Experimentally, CsYCdSe3 (Cmcm) has an optical gap of 2.54 eV (for light along the 11.1 Å axis, at an unstated temperature, by optical absorption, on a single crystal). At the QSGW level, cesium yttrium cadmium selenide (CsYCdSe3) (Cmcm, No. 63) (r2SCAN+rVV10 optimized structure) shows a theoretical smallest direct gap of 4.27 eV.
According to r²SCANh, β-Ag2Te (P21/c) has a theoretical smallest direct gap of 0.22 eV.
According to HSE06+D3, tetragonal Mn2B (I4/mcm) has a magnetic moment per atom of 2.27 Bohr magnetons per atom.
According to vdW-DF2, gadolinium vanadate (GdVO4) (I41/amd, No. 141) has an isotropic shear modulus of 44.5 GPa, a polycrystalline Young's modulus E of 119 GPa, an effective isotropic Poisson ratio of 0.331, an elastic stiffness c11 of 213 GPa, an elastic stiffness c12 of 39.3 GPa and an elastic stiffness c13 of 75.4 GPa.
Experiment gives IrSi (Pnma) a = 5.558, b = 3.211, c = 6.273 Å (diffraction, on the paper's own axes). At the r²SCAN level, orthorhombic iridium monosilicide shows a cell parameter a of 5.536 Å, a cell length b of 3.263 Å and a cell parameter along the c axis of 6.257 Å.
When Ba3Bi2TeO9 (P-3c1) is measured, the volume is 16.41 Å³/atom (diffraction). According to vdW-DF2, Ba3Bi2TeO9 (P-3c1, No. 165) has a cell volume per atom of 17.9 Å3/atom.
According to B3LYP, 211 MAX phase chromium aluminum carbide has a Cr spin moment of 1.73 μB and a C spin moment of 0.16 μB.
At the BEEF-vdW level, post-perovskite CaPtO3 shows an elastic stiffness c33 of 280 GPa, an elastic stiffness c44 of 58.8 GPa and an elastic stiffness c66 of 68.9 GPa.
In experiments on ErPdBi (F-43m), the Young's modulus is 110 GPa (half-Heusler, polycrystal, spark plasma sintered, PEM). According to PBE0, ErPdBi (F-43m) has an isotropic shear modulus of 44.9 GPa, a polycrystalline Young's modulus E of 115 GPa, an effective isotropic Poisson ratio of 0.285, an elastic stiffness c11 of 142 GPa, an elastic stiffness c12 of 63.3 GPa and an elastic stiffness c13 of 63.3 GPa.
In the lab, CeFe4P12 (Im-3) shows a bulk modulus of 162 GPa (filled skutterudite, high-pressure X-ray diffraction). At the BLYP level, skutterudite CeFe4P12 shows a bulk modulus of 129 GPa.
When Mn2P2O7 (C2/m) is measured, a = 6.62, b = 8.578, c = 4.538 Å (powder, 296 K, X-ray diffraction, on the paper's own axes). According to BLYP, thortveitite-type manganese(II) pyrophosphate has a cell parameter a of 6.793 Å, a cell length b of 8.698 Å, a cell parameter along the c axis of 4.648 Å and a β of 103.73 deg.
According to r²SCAN+rVV10, manganese metagermanate (MnGeO3) (Pbca, No. 61) (remark: in its own antiferromagnetic order) has a magnetic moment per atom of 0.00 Bohr magnetons per atom.
In experiments on Sr3(PO4)2 (R-3m), the volume is 12.76 Å³/atom (diffraction). According to optB86b-vdW, palmierite-type strontium phosphate has a cell volume per atom of 12.8 Å3/atom.
According to OFR2, monoclinic NaSbS2 (C2/c) has an E_form of -0.73 eV/atom.
Experimentally, Fe3Al (Fm-3m) has a formation enthalpy of -78 kJ/mol (assessed experimental data). At the OFR2 level, D03-ordered triiron aluminide shows an E_form of -0.17 eV/atom.
Experimentally, Y (P63/mmc) has a cohesive energy of 4.37 eV per atom (0 K). According to r²SCAN, hcp Y (P63/mmc) has a crystal cohesive energy of 4.12 eV/atom.
According to optB86b-vdW, BaHgS2 (Pmc21) has a theoretical bandgap of 1.14 eV.
Measurements on ScF3 (Pm-3m) find a refractive index of 1.401 (at 589 nm). At the HSE06+D3 level, cubic scandium fluoride (remark: of the electrons alone, at long wavelengths) shows a refractive index of 1.42 and a Δn of 0.000.
Experiment gives KBr (Fm-3m) a bulk modulus of 14.8 GPa (NaCl structure, 298 K, adiabatic). According to rev-vdW-DF2, B1 potassium bromide has a bulk modulus of 16 GPa.
At the HSEsol level, α-TiAu shows an E_form of -0.45 eV/atom.
According to HISS, Ba2CuTeO6 (C2/m, No. 12) (structure from r2SCAN relaxation) has a theoretical smallest direct gap of 4.56 eV.
As measured, Sr2TiO4 (I4/mmm) has a formation enthalpy of -2288 kJ/mol (298 K, Kubaschewski's thermochemical tables). At the LAK level, K2NiF4-type strontium orthotitanate shows an E_form of -3.34 eV/atom.
When IrSn2 (Fm-3m) is measured, a = 6.34 Å (fluorite, 298 K). At the revPBE+D3 level, IrSn2 intermetallic (Fm-3m, No. 225) shows a cell parameter a of 6.336 Å.
When LaCuOS (P4/nmm) is measured, the band gap is 3.14 eV (tetragonal layered LaCuOS-type, powder, optical absorption edge). According to PBE0, lanthanum copper oxysulfide (LaCuOS) (P4/nmm, No. 129) has a theoretical smallest direct gap of 3.70 eV.